Computed values

| Crystal | Symmetry | Case | Method | Result | measured |
|---|---|---|---|---|---|
| KLaO2 | R-3m | - | DFT (PBEsol) | Hill shear modulus 38.21 GPa; Young's modulus (Voigt–Reuss–Hill average) 97.27 GPa; elastic stiffness coefficient c11 166.2 GPa; elastic stiffness coefficient c12 59.27 GPa; elastic stiffness coefficient c13 32.68 GPa | - |
| B2 RuTi | Pm3̄m | - | PET-MAD-S 1.6 (machine-learned potential) | Hill shear modulus 102.9 GPa; Young's modulus (Voigt–Reuss–Hill average) 256.1 GPa; elastic stiffness coefficient c11 390.6 GPa; elastic stiffness coefficient c12 55.44 GPa; elastic stiffness coefficient c44 73.41 GPa; Poisson's ratio (Hill) 0.245 | - |
| zinc-blende aluminum antimonide | - | - | DFT (LDA) | Hill shear modulus 29.65 GPa; Young's modulus (Voigt–Reuss–Hill average) 75.63 GPa; elastic stiffness coefficient c11 83.48 GPa; elastic stiffness coefficient c12 42.52 GPa; elastic stiffness coefficient c44 37.98 GPa | shear modulus = 31.9 GPa, Young's modulus = 83 GPa (polycrystal, 298 K), C11 = 87.7 GPa, C12 = 43.41 GPa (single crystal, 298 K), C44 = 41.5 GPa (300 K) |
| 2H-SnS2 | P-3m1 | at 1.5 GPa | PBE+D3(BJ) | Hill shear modulus 28.15 GPa; Young's modulus (Voigt–Reuss–Hill average) 70.83 GPa; elastic stiffness coefficient c11 138.1 GPa; elastic stiffness coefficient c12 39.52 GPa; elastic stiffness coefficient c13 24.77 GPa | - |
| NbCu intermetallic | P6₃/mmc | - | DFT (PBEsol) | Hill shear modulus 35.59 GPa; Young's modulus (Voigt–Reuss–Hill average) 99.70 GPa; elastic stiffness coefficient c11 196.8 GPa; elastic stiffness coefficient c12 168.2 GPa; elastic stiffness coefficient c13 133.7 GPa; elastic stiffness coefficient c33 240.1 GPa | - |
| half-Heusler LiMgP | F-43m | - | DFT (PBEsol) | Hill shear modulus 43.35 GPa; Young's modulus (Voigt–Reuss–Hill average) 103.5 GPa; elastic stiffness coefficient c11 113.8 GPa; elastic stiffness coefficient c12 27.45 GPa; elastic stiffness coefficient c44 43.48 GPa | - |
| TaW2Mo | Pmmm | - | EAM (force field) | Hill shear modulus 121.5 GPa; Young's modulus (Voigt–Reuss–Hill average) 315.7 GPa; Poisson's ratio (Hill) 0.299; longitudinal wave speed c_L in a polycrystal 5.081 km/s; polycrystalline transverse sound velocity 2.718 km/s; Debye temperature derived from elastic moduli 356.7 K | - |
| indium aluminum nitride (InAlN₂) | R3m | biaxial ε_∥ = +0.5%, (0001) plane | DFT (PBEsol) | Hill shear modulus 74.65 GPa; Young's modulus (Voigt–Reuss–Hill average) 193.4 GPa; elastic stiffness coefficient c11 271.9 GPa; elastic stiffness coefficient c12 98.77 GPa; elastic stiffness coefficient c13 86.34 GPa | - |
| rock-salt SrO | Fm-3m | - | PBEsol+D3(BJ) | Hill shear modulus 66.68 GPa; Young's modulus (Voigt–Reuss–Hill average) 164.2 GPa; elastic stiffness coefficient c11 212.8 GPa; elastic stiffness coefficient c12 46.58 GPa; elastic stiffness coefficient c44 57.51 GPa; Poisson's ratio (Hill) 0.232 | shear modulus = 58.69 GPa (rock salt, single crystal, 298 K, Hill average from single-crystal constants, ultrasonic pulse), Young's modulus = 146.9 GPa (240 K, Hill average of single-crystal elastic constants), C11 = 160.1 GPa (cubic, single crystal, 300 K), C12 = 46 GPa (298 K), C44 = 55.6 GPa (rocksalt), Poisson's ratio = 0.212 (rock salt, single crystal, 300 K, Hill average from single-crystal constants, ultrasonic pulse) |
| indium aluminum arsenide (InAl₃As₄) | R3m | - | DFT (PBEsol) | Hill shear modulus 35.42 GPa; Young's modulus (Voigt–Reuss–Hill average) 90.44 GPa; elastic stiffness coefficient c11 121.2 GPa; elastic stiffness coefficient c12 43.68 GPa; elastic stiffness coefficient c13 36.61 GPa | - |
| Al2SbP | P3m1 | - | DFT (PBEsol) | Hill shear modulus 34.00 GPa; Young's modulus (Voigt–Reuss–Hill average) 86.95 GPa; elastic stiffness coefficient c11 114.9 GPa; elastic stiffness coefficient c12 44.06 GPa; elastic stiffness coefficient c13 33.74 GPa | - |
| zirconium titanium nitride (ZrTi₃N₄) | Pm3̄m | - | PET-OMAD-S (machine-learned potential) | Hill shear modulus 147.8 GPa; Young's modulus (Voigt–Reuss–Hill average) 370.7 GPa; maximum zone-centre phonon frequency ω_max of the modelled cell 637.3 cm^-1; energy relative to the composition-weighted average of TiN and ZrN in their Fm3̄m forms 65.96 meV atom⁻¹; Poisson's ratio (Hill) 0.254; longitudinal wave speed c_L in a polycrystal 8.628 km/s | - |
| AgMo₃ intermetallic | Pm3̄m | - | EAM (force field) | Hill shear modulus 47.52 GPa; Young's modulus (Voigt–Reuss–Hill average) 129.2 GPa; elastic stiffness coefficient c11 190.1 GPa; elastic stiffness coefficient c12 135.3 GPa; elastic stiffness coefficient c44 68.73 GPa; Poisson's ratio (Hill) 0.360 | - |
| ruthenium ditelluride | Pa3̄ | - | PET-OMAD-S (machine-learned potential) | Hill shear modulus 69.85 GPa; Young's modulus (Voigt–Reuss–Hill average) 173.2 GPa; elastic stiffness coefficient c11 227.1 GPa; elastic stiffness coefficient c12 53.23 GPa; elastic stiffness coefficient c44 60.32 GPa; Poisson's ratio (Hill) 0.240 | - |
| titanium niobium nitride (TiNbN₂) | P3̄m1 | - | PET-MAD-S 1.6 (machine-learned potential) | Hill shear modulus 193.1 GPa; Young's modulus (Voigt–Reuss–Hill average) 458.3 GPa; elastic stiffness coefficient c11 524.4 GPa; elastic stiffness coefficient c12 139.8 GPa; elastic stiffness coefficient c13 63.27 GPa; elastic stiffness coefficient c33 610.4 GPa | - |
| thiogallate-type cadmium thioaluminate | - | - | PET-OMAD-S (machine-learned potential) | Hill shear modulus 22.74 GPa; Young's modulus (Voigt–Reuss–Hill average) 57.50 GPa; elastic stiffness coefficient c11 61.47 GPa; elastic stiffness coefficient c12 28.10 GPa; elastic stiffness coefficient c13 32.67 GPa; elastic stiffness coefficient c33 55.70 GPa | - |
| PtCuAl intermetallic | P3m1 | - | SevenNet-0 (machine-learned potential) | Hill shear modulus 30.02 GPa; Young's modulus (Voigt–Reuss–Hill average) 84.52 GPa; elastic stiffness coefficient c11 197.2 GPa; elastic stiffness coefficient c12 147.1 GPa; elastic stiffness coefficient c13 109.7 GPa; elastic stiffness coefficient c33 246.6 GPa | - |
| zinc oxide | F4̄3m | - | DFT (PBEsol) | Hill shear modulus 38.86 GPa; Young's modulus (Voigt–Reuss–Hill average) 107.1 GPa; elastic stiffness coefficient c11 171.9 GPa; elastic stiffness coefficient c12 134.4 GPa; elastic stiffness coefficient c44 62.99 GPa | ZnO (P63mc): shear modulus = 46 GPa (polycrystal, 298 K), Young's modulus = 124 GPa (298 K) |
| B1 lead selenide | - | - | DFT (PBEsol) | Hill shear modulus 29.49 GPa; Young's modulus (Voigt–Reuss–Hill average) 74.78 GPa; elastic stiffness coefficient c11 135.5 GPa; elastic stiffness coefficient c12 12.86 GPa; elastic stiffness coefficient c44 17.18 GPa; Poisson's ratio (Hill) 0.268 | shear modulus = 25.4 GPa, Young's modulus = 64.3 GPa (polycrystal, resonant ultrasound spectroscopy), C11 = 124 GPa (cubic), C12 = 19 GPa (300 K), C44 = 15.53 GPa (cubic, single crystal, 298 K), Poisson's ratio = 0.28 |
| YScN2 | P-4m2 | on the lattice of YGaN2 | DFT (PBEsol) | Hill shear modulus 20.33 GPa; Young's modulus (Voigt–Reuss–Hill average) 58.85 GPa; elastic stiffness coefficient c11 243.4 GPa; elastic stiffness coefficient c12 142.5 GPa; elastic stiffness coefficient c13 184.6 GPa | - |
| strontium zinc arsenide (SrZn₂As₂) | P3̄m1 | - | DFT (PBEsol) | Hill shear modulus 33.08 GPa; Young's modulus (Voigt–Reuss–Hill average) 84.06 GPa; elastic stiffness coefficient c11 123.5 GPa; elastic stiffness coefficient c12 33.16 GPa; elastic stiffness coefficient c13 32.30 GPa | - |
| ZrSi2 | Cmcm | - | PET-OMAD-S (machine-learned potential) | Hill shear modulus 93.71 GPa; Young's modulus (Voigt–Reuss–Hill average) 225.4 GPa; Poisson's ratio (Hill) 0.203; longitudinal wave speed c_L in a polycrystal 7.088 km/s; polycrystalline transverse sound velocity 4.327 km/s; Debye temperature derived from elastic moduli 561.1 K | Young's modulus = 259.97 GPa, Poisson's ratio = 0.22, Debye temperature = 678 K |
| half-Heusler ScNiSb | F4̄3m | - | DFT (PBEsol) | Hill shear modulus 72.72 GPa; Young's modulus (Voigt–Reuss–Hill average) 180.2 GPa; elastic stiffness coefficient c11 217.5 GPa; elastic stiffness coefficient c12 63.68 GPa; elastic stiffness coefficient c44 70.05 GPa; Poisson's ratio (Hill) 0.239 | - |
| cristobalite-type boron phosphate | - | biaxial ε_∥ = +1%, (110) plane | DFT (PBEsol) | Hill shear modulus 59.69 GPa; Young's modulus (Voigt–Reuss–Hill average) 130.8 GPa; energy relative to the unstrained structure 1.001 meV atom⁻¹; direction-averaged in-plane stress σ_ip (positive for tension) 1.653 GPa; Poisson's ratio (Hill) 0.096 | - |